| Crystal | Symmetry | System | Theory | Remark | Result | expt. |
|---|---|---|---|---|---|---|
| alpha-quartz germanium dioxide | P3$_2$21 | - | LDA | doubtful | directionally averaged hole effective mass (harmonic mean) 4.543 m₀ | - |
| L12 SnMg$_3$ | - | - | GGA-PBEsol | - | density of states within about 0.2 eV of the Fermi energy 0.407 states/eV per atom; average v$_F$ 9.573 10⁵ m/s | - |
| K$_2$SeO | P6$_3$mc | under uniaxial strain of -0.8% in the [0001] direction | PBE0@PBE | - | computed energy gap 2.98 eV | - |
| Ba$_2$AsVO$_6$ | Amm2 | - | GGA-PBE | doubtful: the k-mesh, or the interpolation on it, may be too coarse | largest on-site spin moment 0.668 Bohr magnetons | - |
| alpha-boron | - | [1-100]–[0001] shear strain: +3.6% | r²SCAN | - | directionally averaged hole effective mass (harmonic mean) 0.273 m₀; strain energy 6.531 meV per atom; shearing stress 8.059 GPa | unstrained B (β-rhombohedral, R-3m): hole mass 1.8 m_e |
| ordered Sn$_{0.5}$Si$_{0.5}$O$_2$ | Cc | - | MACE-MPA-0+D3(BJ) (machine-learned potential) | - | ΔE$_f$ -2.21 eV/atom | - |
| Cu2Cr3GaO8 | R-3m | - | r²SCAN | - | magnetic moment per atom 0.50 μB/atom | - |
| Na$_2$SO | P31m | - | MACE-MPA-0 (machine-learned potential) | - | ΔE$_f$ -1.12 eV/atom | - |
| scandium aluminate (ScAlO$_3$) | I4/mcm | pressurized to 12 GPa | GGA-PBEsol | - | lattice constant a 4.997 Å; lattice parameter c 7.102 Å; density 4.493 g/cm^3; mean nearest-neighbour distance 1.881 Å; distance from aluminum to the closest atom in its first coordination shell 1.775 Å; maximum distance from Al to its first-shell neighbors 1.849 Å | ScAlO3 (perovskite, Pnma) at ambient pressure: density 4.28 g/cm³ |
| Al8Te2Se3S3 | P3m1 | on the lattice of Ga8Te2Se3S3 | PET-OMat-S+D3(BJ) (machine-learned potential) | - | lowest optical phonon frequency at Γ (imaginary shown as negative) -41.61 1/cm | - |
| CoCdF$_4$ | Cmmm | alternating spin-up and spin-down (110) planes | GGA-PBEsol | - | magnetic moment per atom 0.00 μB/atom | - |
| tin monoxide (SnO) | Cmc2$_1$ | - | PBE+D3(BJ) | - | cell volume per atom 17.5 Å³/atom | volume 19.88 Å³/atom (diffraction) |
| AlAgOSe | Pmm2 | pressurized to 2 GPa | PBE+D3(BJ) | - | average v$_F$ 4.942 10⁵ m/s | - |
| GaAl6NAs6 | Imm2 | - | GGA-PBE | - | directionally averaged hole effective mass (harmonic mean) 0.215 m₀ | - |
| hcp nickel | P6$_3$/mmc | - | GGA-PBE | - | density 8.940 g/cm^3; mean nearest-neighbour distance 2.482 Å; lattice constant a 2.482 Å; lattice parameter c 4.087 Å; shortest Ni–X distance (X any atom) 2.482 Å | a = 2.5, c = 4.09 Å (hexagonal, condensed from nickel vapour); Ni (fcc, Fm-3m): density 8.8 g/cm³ (298 K) |
| SnSeTe | R3m | - | PBE+D3(BJ) | - | computed energy gap 0.00 eV | - |
| VReS3Se | P3m1 | - | PBE+D3(BJ) | - | density of states within about 0.4 eV of the Fermi energy 0.692 states/eV per atom; spin polarization around the Fermi energy -1.09 %; largest on-site spin moment 0.422 Bohr magnetons | - |
| Sn$_8$AuSb | C222 | pressurized to 2 GPa | r²SCAN | - | maximum distance from Sb to its first-shell neighbors 3.168 Å; ΔV/V -3.566 % | - |
| SnCa$_2$TeO$_6$ | C2/m | (001) biaxial strain, ε = +1% | GGA-PBE | - | cell volume per atom 13.9 Å³/atom | - |
| tetragonal perovskite lead titanate | - | under uniaxial strain of -1.5% in the [110] direction | PET-OMat-S+D3(BJ) (machine-learned potential) | doubtful: it relaxed to a cell whose proportions differ from the given one's by over 8% | cell volume per atom 13.1 Å³/atom | unstrained PbTiO3 (P4mm): volume 12.62 Å³/atom (298 K, diffraction) |
| InSc3O6 | Pm | at 4 GPa | GGA-PBE | doubtful | directionally averaged hole effective mass (harmonic mean) 1.325 m₀ | - |
| boron thiophosphate (BPS$_4$) | I222 | (001) biaxial strain, ε = +1.2% | r2SCAN+D3(BJ) | - | cell volume per atom 21.8 Å³/atom | unstrained BPS4 (I222): volume 22.15 Å³/atom (diffraction) |
| HfZrTi2Si4 | Pm | +3% uniaxial strain along [001] | GGA-PBE | - | lattice constant a 5.138 Å; lattice constant b 3.674 Å; lattice parameter c 6.983 Å; density 6.019 g/cm^3; mean nearest-neighbour distance 2.541 Å; distance from hafnium to the closest atom in its first coordination shell 2.661 Å | - |
| InCuAgPt | Pmmm | - | GGA-PBE | - | density of states within about 0.2 eV of the Fermi energy 0.390 states/eV per atom; average v$_F$ 7.194 10⁵ m/s | - |